hybrid DFT (HSE06) predicts that B2 NiMn [Pm-3m] (under uniaxial strain of -1.6% in the [110] direction) has a computed band gap of 0.00 eV. Experimentally, unstrained NiMn (L1_0, P4/mmm) has a band gap of 0 eV (a metal, no gap).

r2SCANh gives FeScF6 [R-3] (constrained to the FeAuF6 lattice) a computed band gap of 4.53 eV.

SCAN predicts that CsAg2Cl3 [Immm] has a computed band gap of 2.01 eV.

HSE12s predicts that chalcopyrite ZnSnAs2 [I-42d] has a computed band gap of 0.79 eV. As measured, it has a band gap of 0.59 eV (single crystal).

MVS gives AlInSi2S6 [Cm] a computed band gap of 1.62 eV.

GW (G0W0@PBE) gives Pb3ZnS4 [Amm2] a computed band gap of 1.08 eV.

PBEsol+D3 gives ordered GaP0.75Sb0.25 [P-43m] a computed band gap of 0.41 eV.

rVV10 gives Sn3GeS2Se6 [P3m1] (-2.4% uniaxial strain along [1-100]) a computed band gap of 0.00 eV.